DFT results

MnP-type NiSi (Pnma, no. 62), under 3 GPa pressure; r2SCAN; unit-cell edge length a: 5.098 angstrom; lattice constant b: 3.324 angstrom; length of lattice vector c: 5.523 angstrom; crystal density: 6.157 g/cc; average nearest-neighbour interatomic distance: 2.255 angstrom; minimum first-shell coordination distance d_min of Si: 2.255 angstrom [observed: NiSi (B31 (MnP type), Pnma) at ambient pressure: density 5.86 g/cm³; NiSi (Pnma): a = 5.15, b = 3.35, c = 5.6 Å (powder, X-ray diffraction, on the paper's own axes)]
ordered Nb0.5Ta0.5 (Pm-3m, no. 221); PBE; crystal density: 12.48 g/cc; average nearest-neighbour interatomic distance: 2.871 angstrom; unit-cell edge length a: 3.316 angstrom; mean Ta-site bond distance (CN = 8): 2.871 angstrom
zincblende InP (F-43m, no. 216); GW (G₀W₀@LDA); calculated bandgap energy: 1.2 eV [observed: band gap 1.42 eV (zincblende, direct)]
ordered Ge0.125Si0.875 (R3m, no. 160), +3% [0001] uniaxial strain; GFN1-xTB (tight binding) (remark: doubtful: the gap is so narrow that the bands may be inverted); electron effective mass m*: 0.31 mₑ
zinc hafnium tin oxide Zn2HfSnO6 (R3, no. 146), under biaxial strain of -0.8% in the (10-10) plane; HSE06@PBE; calculated minimum direct band gap: 4.327 eV
ordered W0.75Mo0.25 (C2/m, no. 12), ordered variant in R-3m; PW91; electronic DOS in a window of about ±0.4 eV centered on the Fermi energy: 0.537 states/eV per atom; relative energy vs. P2/m ordering: -0.210 meV/atom
lanthanum titanium aluminum oxide La3Ti2AlO9 (P-3m1, no. 164); MACE-MPA-0 (machine-learned potential); formation energy: -3.4 eV atom⁻¹
ordered Ge1.5Si1.5N4 (R-3m, no. 166), +1.5% (0001) biaxial strain, out-of-plane dimension fixed; SevenNet-0 (machine-learned potential); E_strain: 8.686 meV/atom; ⟨σ_∥⟩ (tension positive): 9.344 GPa
In5AlP4As2 (P3m1, no. 156); GFN1-xTB (tight binding); lowest optical phonon frequency at Γ (imaginary shown as negative): 23.12 cm^-1
ordered InP0.5As0.5 (P-4m2, no. 115); PBE; average volume per atom: 28 A^3/atom
potassium antimonide K3Sb (P63/mmc, no. 194); LDA; average volume per atom: 39 A^3/atom [observed: volume 42.02 Å³/atom (diffraction)]
cadmium tin bromide CdSnBr4 (C2/m, no. 12), keeping the CdSnCl4 lattice; rev-vdW-DF2; average nearest-neighbour interatomic distance: 2.783 angstrom; mean Br-site bond distance (CN = 3): 2.843 angstrom